DFT results

At the r2SCAN+D4 level, La2O2(SO4) [C2/c] shows an a-axis lattice constant of 14.370 angstrom, a cell parameter along the b axis of 4.274 angstrom, a cell length c of 8.360 angstrom and a unit-cell angle β of 107.03 degrees. In the lab, it shows a = 14.362, b = 4.288, c = 8.391 Å (single crystal, single-crystal diffraction, on the paper's own axes).
At the vdW-DF3-opt2 level, hexagonal close-packed Ti shows a G (polycrystalline average) of 46.4 GPa, an E (polycrystalline average) of 123 GPa, a Poisson's ratio (polycrystalline average) of 0.326, an elastic modulus C11 of 182 GPa, an elastic modulus C12 of 85.6 GPa and an elastic modulus C13 of 82.3 GPa. In the lab, it shows a shear modulus of 44 GPa (α (hcp), 293 K), a Young's modulus of 110 GPa (annealed), a Poisson's ratio of 0.34 (>99% pure), a C11 of 162 GPa (hcp alpha, single crystal, ultrasonic), a C12 of 93 GPa (hexagonal, single crystal) and a C13 of 69 GPa (hcp alpha, single crystal, ultrasonic).
According to rev-vdW-DF2, Bi12GeO20 [I23] has an average volume per atom of 16.1 Å³/atom. Experimentally, Bi12GeO20 (I23) has a volume of 15.82 Å³/atom (diffraction).
According to BEEF-vdW, brucite Mg(OH)2 [P-3m1] has a G (polycrystalline average) of 25.8 GPa, an E (polycrystalline average) of 60.6 GPa, a Poisson's ratio (polycrystalline average) of 0.176, an elastic modulus C11 of 137 GPa, an elastic modulus C12 of 37.7 GPa and an elastic modulus C13 of 5.3 GPa. When Mg(OH)2 (P-3m1) is measured, the shear modulus is 33.4 GPa (Brillouin elastic constants), the C11 is 156.7 GPa (brucite, trigonal, single crystal, 300 K, Brillouin scattering), the C12 is 44.4 GPa (brucite (CdI2-type, trigonal), single crystal, 300 K, Brillouin spectroscopy) and the C13 is 12 GPa (brucite, trigonal, single crystal, 300 K, Brillouin scattering).
According to DFT (r2SCAN), CuCsS₆ [P1̄, triclinic] has an average volume per atom of 26.2 Å³/atom. Experiment gives CuCsS6 (P-1) a volume of 25.24 Å³/atom (diffraction).
According to r2SCANh, CoP3 [Im-3] has an elastic modulus C33 of 354 GPa, an elastic modulus C44 of 131 GPa and an elastic modulus C66 of 131 GPa.
According to r2SCAN+rVV10, ilmenite TiFeO₃ [R3̄, rhombohedral] has an enthalpy of formation of -2.59 eV per atom. Experiment gives it a formation enthalpy of -1231.9 kJ/mol (ilmenite, 298 K, internally consistent dataset, optimised value).
At the G₀W₀@r2SCAN level, CsYZnSe3 [Cmcm] (on the r2SCAN+rVV10 structure) shows a calculated minimum direct band gap of 3.85 eV. In the lab, CsYZnSe3 (Cmcm) shows a band gap of 2.29 eV (orthorhombic, single crystal, (001) face).
According to revPBE+D3, Ba3Ta2Se9 [P21/c] has an a-axis lattice constant of 7.262 angstrom, a cell parameter along the b axis of 12.211 angstrom, a cell length c of 17.417 angstrom and a unit-cell angle β of 97.47 degrees. In experiments on Ba3Ta2Se9 (P21/c), a = 7.358, b = 12.374, c = 17.593 Å (monoclinic Ba3TM2Se9 type, 273 K, single-crystal XRD, on the paper's own axes).
According to LAK, HgBa₂S₅ [Pnma, orthorhombic] has an enthalpy of formation of -1.33 eV per atom.
According to HSEsol, NbInSr₂O₆ [P2₁/c, monoclinic] (remark: of the electrons alone, at long wavelengths) has an optical refractive index of 2.03 and a double refraction of 0.00821.
At the r2SCANh level, marcasite CrSb₂ shows a μ_spin(Cr) of 3.35 μ_B. When CrSb2 (Pnnm) is measured, the ordered moment is 1.94 μB (marcasite/loellingite type, for Cr, 4 K, neutron diffraction).
At the revPBE+D3 level, hcp Cd [P63/mmc] shows an a-axis lattice constant of 2.987 angstrom and a cell length c of 5.386 angstrom. Measurements on Cd (P63/mmc) find a = 2.98, c = 5.62 Å (hexagonal).
At the DFT (LDA) level, rock-salt EuS shows a G (polycrystalline average) of 48.6 GPa, an E (polycrystalline average) of 118 GPa, a Poisson's ratio (polycrystalline average) of 0.211, an elastic modulus C11 of 186 GPa, an elastic modulus C12 of 8.9 GPa and an elastic modulus C13 of 8.9 GPa. In the lab, it shows a C11 of 131 GPa (cubic, 77 K) and a C12 of 11 GPa (ultrasonic velocity).
At the DFT (r2SCAN) level, delafossite CuLaO₂ (remark: the highest polar mode's) shows a TO(Γ) frequency of 617 1/cm.
At the r2SCAN with independent particles and HSE06's gap, at 589 nm level, α-Mo₃Bi₂O₁₂ (r2SCAN-optimized structure) shows an optical refractive index of 2.40 and a double refraction of 0.145.
At the r2SCAN+rVV10 level, Ag₃Ba₄Ge₂₀ [Pm3̄n, cubic] shows an average volume per atom of 23.5 Å³/atom. In experiments on it, the volume is 23.59 Å³/atom (diffraction).
According to vdW-DF-cx, hexagonal CdSe has a G (polycrystalline average) of 13.2 GPa, an E (polycrystalline average) of 36.4 GPa, a Poisson's ratio (polycrystalline average) of 0.380, an elastic modulus C11 of 68.8 GPa, an elastic modulus C12 of 44.2 GPa and an elastic modulus C13 of 37.3 GPa. Measurements on CdSe (P63mc) find a shear modulus of 15.3 GPa, a Young's modulus of 42.17 GPa (polycrystal, 295 K, from pulse-echo speeds of sound), a Poisson's ratio of 0.38 (polycrystal, 295 K, from pulse-echo speeds of sound), a C11 of 74 GPa (single crystal, 298 K), a C12 of 45.2 GPa and a C13 of 39.3 GPa (hexagonal, single crystal, constant electric field).
At the BLYP level, chalcopyrite ZnSiP₂ shows a G (polycrystalline average) of 53.1 GPa, an E (polycrystalline average) of 128 GPa, a Poisson's ratio (polycrystalline average) of 0.206, an elastic modulus C11 of 123 GPa, an elastic modulus C12 of 44.1 GPa and an elastic modulus C13 of 48.7 GPa.
At the B3LYP level, H-phase AlTi₂C shows an a-axis lattice constant of 3.075 angstrom and a cell length c of 13.719 angstrom. Measurements on it find a = 3.062, c = 13.668 Å (X-ray diffraction refinement).
According to G₀W₀@HSE06, K2NiF4-type ZrBa₂S₄ (geometry: r2SCAN-rVV10) has a calculated minimum direct band gap of 2.10 eV.
According to revTPSS, CdCl2-type NiCl₂ [R3̄m, rhombohedral] (remark: it relaxed far from the starting structure) has an enthalpy of formation of -0.67 eV per atom. Experiment gives NiCl2 (R-3m) a formation enthalpy of -305.3 kJ/mol (298 K).
According to r2SCANh, C [Fd-3m] (remark: without LO-TO splitting) has a maximum zone-center phonon frequency (no LO-TO splitting) of 1351 1/cm. Experiment gives it a highest zone-centre phonon of 1332 cm⁻¹ (diamond, single crystal, T2g, Raman).
At the vdW-DF2 level, ZrSiO4 [I41/amd] shows an enthalpy of formation of -3.39 eV per atom. When ZrSiO4 (I41/amd) is measured, the formation enthalpy is -2035 kJ/mol (powder, 298 K, oxide melt solution calorimetry).